O substituting for N (next to 1 Ge and 2 Si) in GeSi5N8 [I-4] (1 in 16) was studied in PBE0@PBE, where its computed largest gap near E_F equals 2.065 eV, its computed energy of the lowest unoccupied state relative to the highest occupied state equals 1.947 eV, its total spin magnetic moment of the cell equals 1 μ_B and its maximum spin magnetic moment on a single atom equals 0.228 μ_B.
HfTiCl₈ [P2, #3] was studied in HSE06, where its computed largest gap near E_F equals 3.661 eV and its computed energy of the lowest unoccupied state relative to the highest occupied state equals 3.661 eV.
Within HSE06, beta-Ge₃N₄ [P6₃/m, #176] is found to have a computed largest gap near E_F of 3.523 eV and a computed energy of the lowest unoccupied state relative to the highest occupied state of 3.523 eV.
Within HSEsol, neutral antisite Sn on the Si sublattice in SnSiO₄ [Cmmm, #65] (supercell of 24 atoms) is found to have a computed largest gap near E_F of 4.156 eV and a computed energy of the lowest unoccupied state relative to the highest occupied state of 4.156 eV.
Sb substituting for P in hexagonal Na3P [P63/mmc] (1 in 6) was studied in HSE06@PBE, where its computed largest gap near E_F equals 1.005 eV and its computed energy of the lowest unoccupied state relative to the highest occupied state equals 1.005 eV.
Mg₂Zn₃O₅ [I4̄m2, #119] was studied in r2SCAN, where its computed largest gap near E_F equals 1.903 eV and its computed energy of the lowest unoccupied state relative to the highest occupied state equals 1.903 eV. Experimentally, Zn0.6Mg0.4O (alloy, wurtzite, P63mc) has an optical gap of 4.35 eV (film, 298 K, approximate, excitonic absorption edge, barrier layers, optical transmittance).
Within LDA, substitutional Si on the As site (site 1 of 3) in B₄As₃Sb [Cm, #8] (with 16.7% silicon) is found to have a computed largest gap near E_F of 0.719 eV and a computed energy of the lowest unoccupied state relative to the highest occupied state of 0.000 eV.
Within r²SCAN+D3(BJ)-ATM, substitutional Ge on the Al site (site 2 of 4) in Al₄Se₃S [P3m1, #156] (1 of 16 replaced) is found to have a computed largest gap near E_F of 1.163 eV and a computed energy of the lowest unoccupied state relative to the highest occupied state of 0.000 eV.
rhombohedral BaTiO₃ was studied in PBEsol, where its computed largest gap near E_F equals 2.560 eV and its computed energy of the lowest unoccupied state relative to the highest occupied state equals 2.560 eV. As measured, BaTiO3 (tetragonal perovskite) has a band gap of 3.2 eV (approximate value).
Substitutional Sc on the Hf site (next to 4 S and 2 Se) in Hf₃ZrS₅Se₃ [Cm, #8] (1 of 6 replaced) was studied in PBE+D3(BJ), where its computed largest gap near E_F equals 0.227 eV and its computed energy of the lowest unoccupied state relative to the highest occupied state equals 0.000 eV.
NaYS2 [R-3m] was studied in HSE06, where its computed largest gap near E_F equals 3.272 eV and its computed energy of the lowest unoccupied state relative to the highest occupied state equals 3.272 eV. When NaYS2 (R-3m) is measured, the band gap is 4.01 eV (doped, band edge in photoluminescence excitation).
Neutral antisite Ta on the Sc sublattice in ScTaO₄ [Cmmm, #65] (supercell of 24 atoms) was studied in PBEsol, where its computed largest gap near E_F equals 2.595 eV and its computed energy of the lowest unoccupied state relative to the highest occupied state equals 0.000 eV.
Within HSE06, WMo3S8 [Pmm2] is found to have a computed largest gap near E_F of 1.347 eV and a computed energy of the lowest unoccupied state relative to the highest occupied state of 1.347 eV.
Within PBE, substitutional vanadium on the Mo site in WMoO₆ [Amm2, #38] (1 of 4 replaced) is found to have a computed largest gap near E_F of 1.431 eV and a computed energy of the lowest unoccupied state relative to the highest occupied state of 0.000 eV.
Within HSE06@PBE, neutral antisite Al on the Ga sublattice (site 2 of 2) in InGa₂AlO₆ [R3, #146] (supercell of 40 atoms) is found to have a computed largest gap near E_F of 4.373 eV and a computed energy of the lowest unoccupied state relative to the highest occupied state of 4.373 eV.
Within HSE06, substitutional C on the N site (site 2 of 5) in YSc₃AlN₅ [Imm2, #44] (with 10% carbon) (remark: doubtful: a missing or small moment may come from starting with too little spin, or none) is found to have a computed largest gap near E_F of 0.327 eV, a computed energy of the lowest unoccupied state relative to the highest occupied state of 0.000 eV, a total spin magnetic moment of the cell of 0.000 μ_B and a maximum spin magnetic moment on a single atom of 0.000 μ_B.
TiSiC₂ [Cm, #8] was studied in PBE, where its computed largest gap near E_F equals 0.650 eV and its computed energy of the lowest unoccupied state relative to the highest occupied state equals 0.650 eV.
Within LDA, rocksalt SrO is found to have a computed largest gap near E_F of 3.202 eV and a computed energy of the lowest unoccupied state relative to the highest occupied state of 3.202 eV. In the lab, it shows a band gap of 5.8 eV.
WMo3S6Se2 [Cm] was studied in PBE+D3(BJ), where its computed largest gap near E_F equals 0.726 eV and its computed energy of the lowest unoccupied state relative to the highest occupied state equals 0.726 eV.
Neutral antisite Se on the S sublattice in SnGe₂SSe₂ [P3m1, #156] (supercell of 24 atoms) was studied in LDA (remark: doubtful: the k-points may have missed a band edge, or a crossing of bands), where its computed largest gap near E_F equals 0.228 eV and its computed energy of the lowest unoccupied state relative to the highest occupied state equals 0.228 eV.
Within PBE, neutral F at an interstitial site in wurtzite GaAs (supercell of 36 atoms) is found to have a computed largest gap near E_F of 0.337 eV and a computed energy of the lowest unoccupied state relative to the highest occupied state of 0.000 eV. In the lab, undoped GaAs (zincblende, F-43m) shows a band gap of 1.43 eV.
A neutral vacancy on the Al sublattice in w-AlN (supercell of 36 atoms) was studied in HSE06@PBE, where its computed largest gap near E_F equals 3.173 eV, its computed energy of the lowest unoccupied state relative to the highest occupied state equals 0.806 eV, its total spin magnetic moment of the cell equals 3 μ_B and its maximum spin magnetic moment on a single atom equals 0.226 μ_B. In the lab, undoped AlN (2H, P63mc) shows a band gap of 6.2 eV (direct).
Within r2SCAN, substitutional Nb on the Zr site in HfZrSiGeO₈ [I4̄, #82] (1 of 4 replaced) is found to have a computed largest gap near E_F of 2.589 eV and a computed energy of the lowest unoccupied state relative to the highest occupied state of 1.620 eV.
Within HSE06@PBE, hexagonal InGaO₃ is found to have a computed largest gap near E_F of 3.170 eV and a computed energy of the lowest unoccupied state relative to the highest occupied state of 3.170 eV. Experimentally, InGaO3 (β-Ga2O3 type, C2/m) has a band gap of 3.3 eV (approximate).
2H-SnS2 [P-3m1] (under +1.6% of biaxial strain in the (0001) plane) was studied in r²SCAN+D3(BJ), where its computed largest gap near E_F equals 1.537 eV and its computed energy of the lowest unoccupied state relative to the highest occupied state equals 1.537 eV. Experimentally, unstrained SnS2 (P-3m1) has a band gap of 2.28 eV (single crystal, 300 K, indirect, XPS and IPES).
Within r2SCAN, Al₅P₃As₂ [I4̄m2, #119] is found to have a computed largest gap near E_F of 1.784 eV and a computed energy of the lowest unoccupied state relative to the highest occupied state of 1.784 eV.
Within PBE, a neutral vacancy on the Mg sublattice in MgTe [Cmc2₁, #36] (biaxially strained by +1.5% in the (101̄0) plane, cell of 32 atoms) is found to have a computed largest gap near E_F of 2.028 eV and a computed energy of the lowest unoccupied state relative to the highest occupied state of 0.000 eV. Measurements on undoped MgTe (phase not stated) find a band gap of 3.6 eV.
GaSc2Al3N6 [Amm2] was studied in HSE06, where its computed largest gap near E_F equals 2.877 eV and its computed energy of the lowest unoccupied state relative to the highest occupied state equals 2.877 eV.
Substitutional N on the O site (site 4 of 4) in Hf₂TiSnO₈ [P2, #3] (1 of 32 replaced) was studied in PBE, where its computed largest gap near E_F equals 1.866 eV and its computed energy of the lowest unoccupied state relative to the highest occupied state equals 0.877 eV.
Within PBE+D3(BJ), substitutional I on the Se site in WMoS₃Se [P3m1, #156] (1 of 4 replaced) is found to have a computed largest gap near E_F of 0.363 eV and a computed energy of the lowest unoccupied state relative to the highest occupied state of 0.000 eV.
A neutral Cd vacancy in Cd2ZnS3 [Imm2] (30-atom cell) was studied in vdW-DF-cx (remark: doubtful: the moment doesn't fit the electron count, so bands are partly filled on this k-mesh), where its computed largest gap near E_F equals 1.498 eV and its computed energy of the lowest unoccupied state relative to the highest occupied state equals 0.000 eV.
Within LDA, a two-dimensional structure of Ge₂PBr is found to have a computed largest gap near E_F of 1.111 eV and a computed energy of the lowest unoccupied state relative to the highest occupied state of 1.111 eV.